DFT results

Mg2PCl (space group Pna21) / r2SCAN+rVV10 / computed least direct gap 2.73 eV
CuInSnSe4 (space group I-4) / HSE06 / computed least direct gap 1.27 eV
Cs2(OH)I (space group P21/m) / HSE06 / computed least direct gap 4.71 eV
manganese telluride (space group P4/nmm) / HSE06 / computed least direct gap 2.41 eV; vs observed: MnTe (NiAs type, P63/mmc): smallest direct gap = 1.3 eV (approximate)
CuScS2 (space group P3m1) / HSE06 / computed least direct gap 2.67 eV; vs observed: smallest direct gap = 2.3 eV (optical absorption)
LiHoSe2 (space group R-3m) / HSE06 (remark: 4f levels left out) / computed least direct gap 3.67 eV
cubic K2PtBr6 (space group Fm-3m) / HSE06 / computed least direct gap 2.12 eV
Cs2ZnPb (space group Cmcm) / HSE06 / computed least direct gap 0.82 eV
calcium carbonate (space group Ama2) / HSE06 / computed least direct gap 7.04 eV
Na2BeGeO4 (space group I-4) / r2SCANh / computed least direct gap 5.69 eV / density 3.61 g/cm³ / energy above competing phases 11 meV/atom
metaboric acid (space group Pmn21) / HSE06 / computed least direct gap 7.36 eV / density 2.76 g/cm³ / energy above competing phases 532 meV/atom; vs observed: HBO2 (cubic, P-43n): density = 2.487 g/cm³ (single crystal)
indium monosulfide (space group Pnnm) / PBE / computed least direct gap 1.68 eV; vs observed: smallest direct gap = 2.58 eV (orthorhombic, single crystal, 10 K, optical absorption)
K3Fe2O4 (space group Fddd) / r2SCAN / computed least direct gap 0.55 eV
Li6GeCN2 (space group Imm2) / HSE06 / computed least direct gap 2.59 eV
K2VIO7 (space group P-1) / r2SCAN+U / computed least direct gap 2.90 eV
selenium oxybromide (space group P21) / HSE06 / computed least direct gap 2.94 eV